When stannite Cu₂CdSnSe₄ in #121 ((001)-plane biaxial strain: +1%) is calculated with GGA-PBEsol, the atomic volume is 24.1 A^3/atom. When unstrained Cu2CdSnSe4 (I-42m) is measured, the volume is 24.26 Å³/atom (diffraction).

We ran r²SCAN on monoclinic Hf₃W₃C₅ in #8 ((001)-plane biaxial strain: +1%) and found that its atomic volume is 12.4 A^3/atom.